SnS (Cmc21), temperature: 300
functional: Boltzmann equation in PET-MAD, on a structure that the potential relaxed and DFT didn't
MLIP-BTE ⟨κ_lat⟩ at 300 K: 2.95 W/mK
maximum directional lattice thermal conductivity κ_lat at T = 300 K (BTE with MLIP force constants): 5.17 W/mK
min. principal κL (300 K, BTE, MLIP): 1.06 W/mK
κL,max/κL,min at 300 K (MLIP, BTE): 4.89
isotropic average of κl at 300 K in the absence of isotopic disorder (MLFF-based Boltzmann transport calculation): 3.01 W/mK
mean relative phonon linewidth at 300 K (BTE, machine-learning potential): 2.19 %
measured: SnS (Pnma): thermal conductivity 2.42 W/(m K) (single crystal, 300 K, light flash and DSC)

chalcopyrite Ga0.5Al0.5N
functional: hybrid DFT (HSE06)
calculated bandgap: 4.3 eV

Ta2V4O9 (P-3c1), temperature: 300, grain: 50
functional: Boltzmann equation in r2SCAN+U
remark: without scattering by spins
average lattice thermal conductivity at 300 K from the Boltzmann transport equation with r2SCAN+U: 11.24 W/mK
minimum over directions of the lattice thermal conductivity κl at 300 K from Boltzmann transport using r2SCAN with a Hubbard U correction: 10.23 W/mK
ratio of maximum to minimum directional lattice thermal conductivity at 300 K from the Boltzmann transport equation with r2SCAN+U: 1.15
mean phonon thermal conductivity κph at 300 K and 50 nm grain size calculated using r2SCAN with a Hubbard U correction: 4.0 W/mK

Cd2InAsS2 (Cmc21)
functional: hybrid DFT (HSE06)
calculated minimum direct band gap: 1.56 eV
calculated band-gap energy (incl. SOC): 1.51 eV

YZnSn (P63/mmc)
functional: DFT (r2SCAN)
shear modulus: 49 GPa
Young's modulus: 120 GPa

Cs2Ag3 (P-3m1), spin-orbit: if heavy
functional: isotropic Eliashberg theory in r2SCAN
Tc from the isotropic Eliashberg equations using r2SCAN with any SOC correction applied: 0.4 K

Sb2As (P-3m1)
functional: r2SCAN+rVV10, from the Fermi surface
direction-averaged plasma frequency: 10.59 eV

ordered Ga0.5Al1.5Se3 (P3)
functional: DFT (r2SCAN)
net spin moment: 0.0 μ_B/atom

AgZn2InTe4 (I-42m), temperature: 300
functional: Boltzmann equation in r2SCAN+rVV10
r2SCAN BTE lattice thermal conductivity at 300 K, averaged over x, y and z: 3.67 W/mK
smallest eigenvalue of the κL tensor at 300 K (r2SCAN-BTE): 3.29 W/mK
ratio of maximum to minimum directional lattice thermal conductivity at 300 K from the Boltzmann transport equation with the r2SCAN functional: 1.17
mean phonon Γ/ω at 300 K (r2SCAN BTE): 1.79 %
fractional contribution of intermode tunnelling to κph at T = 300 K from the phonon Boltzmann equation in r2SCAN: 2.42 %

CuIn7Se10 (P1)
functional: DFT (r2SCAN)
shear modulus: 13 GPa
Young's modulus: 32 GPa

DySb3Se6 (P21/m)
functional: r2SCAN+rVV10
E_form: -0.7 eV per atom

ZnWN2 (P63/mmc)
functional: derived from AMSET without the carriers' screening of phonons (r2SCAN's bands fitted to HSE06's, with spin-orbit coupling), and from the phonons' Boltzmann equation (r2SCAN)
dimensionless figure of merit at 600 K, optimized over hole concentration, with the phonon thermal conductivity scaled from 300 K: 0.060

NaCu2Ga8 (I4/mmm), (100) surface plane
functional: DFT (r2SCAN)
specific surface energy: 0.8 J m-2

ScTiNbB6 (P63/mmc)
functional: DFT (r2SCAN)
net spin moment: 0.0 μ_B/atom

Cs2TiCl6 (Fm-3m)
functional: r2SCAN+rVV10
volume per atom: 29 Å³/atom
measured: volume 29.64 Å³/atom (diffraction)

Co2Sn5 (C2/c)
functional: DFT (r2SCAN)
density: 8.46 g cm⁻³
energy above the convex hull of competing phases: 179 meV/atom
crystal binding energy relative to isolated atoms: 3.50 eV per atom
Fermi-level density of states: 0.51 per eV per atom

Hf3TaC2N2 (R-3m)
functional: DFT (r2SCAN)
lowest principal plasma energy: 6.05 eV
second-highest principal plasma energy divided by the highest: 1
total solar absorptance of a smooth, flat surface: 26 %
visible light transmittance of a film 10 nm thick: 71 %
plasmonic FOM (−Re ε/Im ε) at 532 nm: 1.42
optical reflectance for 532 nm light: 62 %

W3B2 (C2/m)
functional: DFT (r2SCAN)
shear modulus: 163 GPa
Young's modulus: 420 GPa

GeS (R-3m)
functional: HSE06 with spin-orbit coupling
calculated bandgap: 0.4 eV
measured: GeS (Pnma): band gap 1.6 eV

Ba4In10Sn13 (I-43m)
functional: DFT (r2SCAN)
net spin moment: 0.0 μ_B/atom

Sc3O4 (Fd-3m)
functional: DFT (r2SCAN)
lowest principal plasma energy: 2.82 eV
second-highest principal plasma energy divided by the highest: 1
total solar absorptance of a smooth, flat surface: 62 %
visible light transmittance of a film 10 nm thick: 96 %
plasmonic FOM (−Re ε/Im ε) at 633 nm: 0.08
optical reflectance for 633 nm light: 20 %

DyS2 (P21/c)
functional: r2SCAN+rVV10
remark: 4f levels left out
calculated Kane energy EP of the lowest direct interband transition: 0.00 eV

SnTa2MoSe3S3 (P3m1)
functional: hybrid DFT (HSE06)
calculated bandgap: 0.0 eV

Hf2Mo2C3 (C2/m), (31-1) surface plane
functional: DFT (r2SCAN)
workfunction: 3.8 eV